HSE12s predicts that ZrTi2SnS8 [P2/m] has a calculated band gap Eg of 0.75 eV. HISS gives monoclinic double perovskite Sr2CrSbO6 [C2/m] a calculated band gap Eg of 4.49 eV. sX-LDA gives rhombohedral copper indium sulfide [R3m] a calculated band gap Eg of 0.00 eV. In the lab, CuInS2 (tetragonal, I-42d) shows a band gap of 1.5 eV (direct). optB88-vdW gives orthorhombic ordered Sr0.5Ca0.5Ge [Amm2] a calculated band gap Eg of 0.00 eV. r2SCAN gives monoclinic Co1 Ir1 Ta10 [C2/m] a calculated band gap Eg of 0.00 eV. r2SCAN+D3(BJ) gives Ba2MgS2Br2 [I4/mmm] (-2% biaxial strain in the (100) plane) a calculated band gap Eg of 2.96 eV. r2SCAN+SOC gives LaNi3Cu2 [P6/mmm] a calculated band gap Eg of 0.00 eV. Experiment gives it a band gap of 0 eV (Haucke compound, a metal, no gap). PBE0 gives tetragonal ordered Ge0.5Si0.5O2 [I-4] a calculated band gap Eg of 7.57 eV. r2SCAN+D4 predicts that rhombohedral As2 Ba4 Br1 H1 [R-3m] (+1.5% equibiaxial strain in (0001)) has a calculated band gap Eg of 1.56 eV. r2SCAN gives trigonal Hf1 Pt1 Se6 Ti1 [P312] a calculated band gap Eg of 0.52 eV. optB86b-vdW predicts that cubic Mg1 N1 Y3 [Pm-3m] has a calculated band gap Eg of 0.00 eV. HSE06 predicts that monoclinic In1 Lu2 O6 Sn3 [C2/m] (-1% equibiaxial strain in (010)) has a calculated band gap Eg of 0.00 eV. HSE06 predicts that cubic In1 Li2 Rh1 [F-43m] (in the unit cell of Li2AgIn) has a calculated band gap Eg of 0.00 eV. HSE06 predicts that orthorhombic ordered BaYAs0.5P0.5 [Imma] has a calculated band gap Eg of 0.00 eV. HSE06+D3(BJ) gives trigonal Hf2 Se8 Sn1 Zr1 [P3m1] a calculated band gap Eg of 0.71 eV. HSE06 gives rhombohedral calcium stannate [R3c] a calculated band gap Eg of 4.01 eV. Experiment gives CaSnO3 (perovskite, Pnma) an optical gap of 4.44 eV. MS-B86bl predicts that monoclinic Au3 Cs3 F3 K1 Rb2 [Cm] has a calculated band gap Eg of 1.61 eV. HSE06 gives β-beryllium oxide (10 GPa) a calculated band gap Eg of 9.48 eV. In the lab, BeO (P63mc) at ambient pressure shows a band gap of 10.59 eV (ground-state structure, not zinc-blende). evGW@r2SCAN predicts that monoclinic Mg3 N4 Sn1 Sr1 [Cm] has a calculated band gap Eg of 2.55 eV. HSE06 gives tetragonal platinum [I4/mmm] a calculated band gap Eg of 0.00 eV. As measured, Pt (Fm-3m) has a band gap of 0 eV (a metal, no gap). B3LYP gives tetragonal Ca1 Mg1 Se2 [P4/mmm] (-1% equibiaxial strain in (100)) a calculated band gap Eg of 2.49 eV. HSEsol+SOC gives trigonal Au3 Ga3 S3 Se1 Te2 [P31m] a calculated band gap Eg of 0.00 eV. DD-RSH-CAM predicts that rock-salt cadmium sulfide [Fm-3m] (uniaxial ε_[001] = +4.5%, ε⊥ = 0) has a calculated band gap Eg of 1.36 eV. In the lab, unstrained CdS (P63mc) shows a band gap of 2.42 eV. LDA gives Ti2PdN [R-3m] a calculated band gap Eg of 0.00 eV.